In the lab, unstrained CdS (P63mc) shows a refractive index of 2.48 (at 630 nm). In the lab, unstrained CdS (wurtzite, P63mc) shows an electronic permittivity of 5.4. DFT-PBEsol predicts that wurtzite cadmium monosulfide [P6<sub>3</sub>mc] (+1.2% biaxial strain in the (11-20) plane) (remark: doubtful) has a direction-averaged optical dielectric constant of 6.304 and an isotropically averaged refractive index n(λ → ∞) of 2.511. DFT-PBEsol predicts that Al4As3Sb [Cm] (remark: doubtful) has a direction-averaged optical dielectric constant of 10.29 and an isotropically averaged refractive index n(λ → ∞) of 3.207. DFT (LDA) gives Cu2WS4 [P-42m] (+3% biaxial strain in the (001) plane) a direction-averaged optical dielectric constant of 6.325. DFT-PBEsol predicts that MgCd2ZnTe4 [Pm] (remark: doubtful) has a direction-averaged optical dielectric constant of 8.377 and an isotropically averaged refractive index n(λ → ∞) of 2.894. DFT-r2SCAN predicts that BiAgO<sub>2</sub> [P6<sub>3</sub>/mmc] has a direction-averaged optical dielectric constant of 5.995 and an isotropically averaged refractive index n(λ → ∞) of 2.448. Experimentally, RbCl (Fm-3m) has an electronic permittivity of 2.19 (NaCl structure, square of refractive index) and a refractive index of 1.493 (cubic, at 589 nm, 298 K). DFT-PBE gives rocksalt rubidium chloride [Fm-3m] a direction-averaged optical dielectric constant of 2.280, an isotropically averaged refractive index n(λ → ∞) of 1.510 and a double refraction (n<sub>e</sub> − n<sub>o</sub>) of 0.000. DFT-PBEsol gives InGa<sub>2</sub>ScN<sub>4</sub> [P3m1] (+0.5% uniaxial strain along [0001]) (remark: doubtful) a direction-averaged optical dielectric constant of 6.790. DFT-PBEsol predicts that PbSiC2 [P3m1] (on the lattice of SnSiC2) (remark: doubtful) has a direction-averaged optical dielectric constant of 9.709 and an isotropically averaged refractive index n(λ → ∞) of 3.116. r2SCAN+D3(BJ) gives ordered Sn<sub>0.5</sub>Si<sub>0.5</sub>O<sub>2</sub> [Cmmm] (-1.6% biaxial strain in the (100) plane) a direction-averaged optical dielectric constant of 3.792. DFT-PBEsol predicts that K<sub>5</sub>AgSe<sub>3</sub> [P-62m] (remark: doubtful) has a direction-averaged optical dielectric constant of 4.337 and an isotropically averaged refractive index n(λ → ∞) of 2.083. DFT-PBE predicts that Hg<sub>2</sub>ZnTe<sub>3</sub> [C2] (-0.5% uniaxial strain along [100]) (remark: doubtful) has a direction-averaged optical dielectric constant of 13.01 and an isotropically averaged refractive index n(λ → ∞) of 3.607. DFT-PBEsol gives Ga2PAs [Pmn21] (-1% biaxial strain in the (001) plane) (remark: doubtful) a direction-averaged optical dielectric constant of 11.93 and an isotropically averaged refractive index n(λ → ∞) of 3.454. DFT-PBEsol gives HfSiC<sub>2</sub> [P6<sub>3</sub>mc] (remark: doubtful) a direction-averaged optical dielectric constant of 12.19 and an isotropically averaged refractive index n(λ → ∞) of 3.491. Measurements on unstrained GeO2 (P42/mnm) find an electronic permittivity of 4.1 (in the basal plane). Measurements on unstrained GeO2 (crystalline, 6-coordinated Ge, P42/mnm) find a refractive index of 2.016 (at 589 nm, mean over crystal directions if anisotropic). DFT-PBEsol gives rutile GeO2 [P42/mnm] (+1.5% uniaxial strain along [001], other dimensions held) (remark: doubtful) a direction-averaged optical dielectric constant of 4.541 and an isotropically averaged refractive index n(λ → ∞) of 2.131. r2SCAN+D3(BJ) predicts that AlInN2 [Cm] has a direction-averaged optical dielectric constant of 5.564 and an isotropically averaged refractive index n(λ → ∞) of 2.359. As measured, unstrained GaSe0.5S0.5 (alloy, P63/mmc) has an electronic permittivity of 6.21 (single-oscillator fit of optical refractive index). PBE+D3(BJ) gives ordered GaSe<sub>0.5</sub>S<sub>0.5</sub> [P6<sub>3</sub>mc] (+1.5% biaxial strain in the (0001) plane, other dimensions held) (remark: doubtful) a direction-averaged optical dielectric constant of 7.165 and an isotropically averaged refractive index n(λ → ∞) of 2.677. DFT-PBE predicts that PtPdF<sub>8</sub> [C2] (remark: doubtful) has a direction-averaged optical dielectric constant of 6.563 and an isotropically averaged refractive index n(λ → ∞) of 2.562. In experiments on KI (rock-salt, Fm-3m), the electronic permittivity is 2.69 (square of optical refractive index). DFT-PBEsol gives KI [Pm-3m] a direction-averaged optical dielectric constant of 3.393. In experiments on SiC (3C, F-43m) at ambient pressure, the electronic permittivity is 6.52 (index squared extrapolated to zero photon energy, refractive index extrapolation). In experiments on SiC (cubic, F-43m) at ambient pressure, the refractive index is 2.65 (at 589 nm). In experiments on SiC (phase not stated) at ambient pressure, the size of the birefringence is 0.043 (single crystal, at 589 nm). PBEsol+D3(BJ) gives 3C-carborundum [F-43m] (at 4 GPa) a direction-averaged optical dielectric constant of 6.956, an isotropically averaged refractive index n(λ → ∞) of 2.637 and a double refraction (n<sub>e</sub> − n<sub>o</sub>) of 0.000. DFT-r2SCAN predicts that K<sub>4</sub>ZnP<sub>2</sub> [R-3m] has a direction-averaged optical dielectric constant of 4.246. As measured, unstrained TiO2 (rutile, P42/mnm) has an electronic permittivity of 7.37 (weighted mean over directions) and a refractive index of 2.7 (pigment). DFT-PBEsol predicts that rutile (titanium(IV) oxide) (+2% uniaxial strain along [001]) has a direction-averaged optical dielectric constant of 8.103 and an isotropically averaged refractive index n(λ → ∞) of 2.847. Experimentally, unstrained ZnSe (F-43m) has an electronic permittivity of 5.9 and a refractive index of 2.4 (at 2500 nm). DFT-PBEsol predicts that zinc-blende ZnSe [F-43m] (-1.5% biaxial strain in the (110) plane) (remark: doubtful) has a direction-averaged optical dielectric constant of 7.396 and an isotropically averaged refractive index n(λ → ∞) of 2.720. DFT-PBEsol gives K<sub>5</sub>CuSb<sub>2</sub> [R-3m] (+2.4% biaxial strain in the (0001) plane) (remark: doubtful) a direction-averaged optical dielectric constant of 6.917 and an isotropically averaged refractive index n(λ → ∞) of 2.630. PBE+D3(BJ) predicts that lithium indate (LiInO<sub>2</sub>) [P4/nmm] (remark: doubtful) has a direction-averaged optical dielectric constant of 4.616. When AlP (F-43m) is measured, the electronic permittivity is 7.56. DFT-PBE predicts that wurtzite aluminum monophosphide has a direction-averaged optical dielectric constant of 8.154. DFT-PBEsol predicts that Sn2GeSiO8 [Cmmm] (+2.4% uniaxial strain along [001]) (remark: doubtful) has a direction-averaged optical dielectric constant of 4.472 and an isotropically averaged refractive index n(λ → ∞) of 2.115. Experimentally, unstrained Na2CO3 (C2/m) has a refractive index of 1.535 (powder). DFT-PBE gives natrite (disodium carbonate) (+3% biaxial strain in the (010) plane) a direction-averaged optical dielectric constant of 2.293 and an isotropically averaged refractive index n(λ → ∞) of 1.514. DFT-PBEsol predicts that ordered Cd<sub>0.5</sub>Zn<sub>0.5</sub>S [P3m1] (+2% biaxial strain in the (0001) plane, other dimensions held) (remark: doubtful) has a direction-averaged optical dielectric constant of 6.206 and an isotropically averaged refractive index n(λ → ∞) of 2.491. DFT-r2SCAN predicts that Tl3AsSe2S [Cm] (+1.6% uniaxial strain along [001]) (remark: doubtful) has a direction-averaged optical dielectric constant of 9.011 and an isotropically averaged refractive index n(λ → ∞) of 3.002. Experiment gives unstrained InP (F-43m) an electronic permittivity of 9.6 (300 K). DFT-r2SCAN gives WZ indium monophosphide (+1% uniaxial strain along [0001]) (remark: doubtful) a direction-averaged optical dielectric constant of 9.429. In the lab, unstrained ZnSiAs2 (I-42d) shows an electronic permittivity of 10.475 (along c). In the lab, unstrained ZnSiAs2 (chalcopyrite, I-42d) shows a refractive index of 3.19 (at 10600 nm). DFT-PBEsol predicts that chalcopyrite zinc silicon diarsenide (-2% biaxial strain in the (001) plane) (remark: doubtful) has a direction-averaged optical dielectric constant of 12.98 and an isotropically averaged refractive index n(λ → ∞) of 3.603. PBE+D3(BJ) gives niobium(V) chloride (NbCl<sub>5</sub>) [P2<sub>1</sub>/c] a direction-averaged optical dielectric constant of 3.321 and an isotropically averaged refractive index n(λ → ∞) of 1.822.